We ran DFT (LDA) on FeOsLi₂N₆ in R3̄ (at 4 GPa) and found that its near-Fermi-level density of states (DOS, window half-width ≈ 0.2 eV) is 0.667 states/eV per atom and its max. atomic spin moment ms is 0.001 Bohr magnetons.
We ran DFT-PBEsol on NiCo in P4/mmm (+1.5% biaxial strain in the (001) plane, other dimensions held) and found that its total magnetic moment per atom is 1.1 μB per atom. Measurements on unstrained NiCo (alloy, Fm-3m) find a saturation moment per atom of 1.235 μB (magnetic induction).
When theta-Al₂O₃ (+1.6% uniaxial strain along [010]) is calculated with rigid-ion Morse (force field), the cell volume per atom is 9 Å^3/atom. In the lab, unstrained Al2O3 (C2/m) shows a volume of 9.37 Å³/atom (diffraction).
We ran SevenNet-l3i5 (machine-learned potential) on YLuAl2O6 in P21/c and found that its bulk modulus is 133 GPa.
When tetragonal InTlTe₂ (+4.5% shear strain between [100] and [001]) is calculated with DFT-PBE, the electron band mass is 0.18 m0.
When Zn₂AuPd₄Zr in R3̄m (at 10 GPa) is calculated with DFT-PBEsol, the near-Fermi-level density of states (DOS, window half-width ≈ 0.2 eV) is 0.548 states/eV per atom.
When ordered ScIn₀.₅Ga₀.₅O₃ in R3 is calculated with DFT-r2SCAN (remark: without LO-TO splitting), the highest Γ-point phonon frequency is 650 cm^-1.
We ran DFT-PBEsol on Ti₂ZrN₃ in P3̄m1 (-3% biaxial strain in the (10-10) plane) and found that its near-Fermi-level density of states (DOS, window half-width ≈ 0.2 eV) is 0.347 states/eV per atom, its strain-induced change in total energy is 34.80 meV per atom and its average in-plane normal stress (+ tensile, − compressive) is -18.74 GPa.
We ran PET-OMAD-S (machine-learned potential) on a nanosheet of SnSb₂S₂Te₂ (+0.5% biaxial strain in its plane) (remark: without LO-TO splitting) and found that its highest Γ-point phonon frequency is 234 cm^-1.
When a nanosheet of CrTe₂ is calculated with DFT-PBE, the total magnetic moment per atom is 0.0 μB per atom.
We ran PET-OMat-S (machine-learned potential) on ordered In₀.₂₅Ga₀.₇₅N in Pm and found that its cell volume per atom is 13 Å^3/atom.
When ZrCo₂Si₆ in Immm is calculated with DFT-PBEsol, the formation energy from the elements is -0.5 eV per atom.
We ran HSE06@PBE on ordered Mg₀.₂₅Zn₀.₇₅S in Pm (Pm order with 33% unlike pairs) and found that its calculated Eg is 3.6 eV. Experiment gives Mg0.25Zn0.75S (alloy, P63mc) a band gap of 3.95 eV (film, 300 K, optical transmission).
We ran WC on a nanosheet of CuCl₂ and found that its calculated Eg is 0.0 eV.
When Al₈Au₃Ti in C222 is calculated with DFT-PBE, the calculated Eg is 0.0 eV.
We ran r2SCAN+D3(BJ) on Al₃PAs₂ in Imm2 and found that its hole effective mass mh* harmonically averaged over directions is 0.305 m0.
When a nanosheet of ordered GaTe₀.₅Se₀.₅ is calculated with HSE06@PBE, the calculated smallest valence-to-conduction band gap at the same k-point is 1.974 eV.
When K2NiF4-type ZrSr₂O₄ (-1.6% uniaxial strain along [001]) is calculated with PET-OMAD-S (machine-learned potential), the cell volume per atom is 15 Å^3/atom.
We ran DFT-PBE on Cu2InGaO4 in P-3m1 and found that its electron band mass is 0.45 m0.
We ran PBE+D3(BJ) on SnGeGaSb₃S₈ in Pm and found that its formation energy from the elements is -0.3 eV per atom.
When Mo2SSe2Te in P3m1 (-0.75% biaxial strain in the (0001) plane) is calculated with HSE06@PBE, the calculated Eg is 0.8 eV.
We ran DFT-PBE on MgNaAs in P4/nmm (-0.75% uniaxial strain along [001]) (remark: doubtful) and found that its static εr is 19.
We ran DFT-r2SCAN on VTiO₄ in Pnc2 (-1% uniaxial strain along [001]) and found that its total magnetic moment per atom is 0.2 μB per atom.
We ran CHGNet 0.3.0 (machine-learned potential) on Ta4MoWCo2 in P4/mmm and found that its cell volume per atom is 16 Å^3/atom.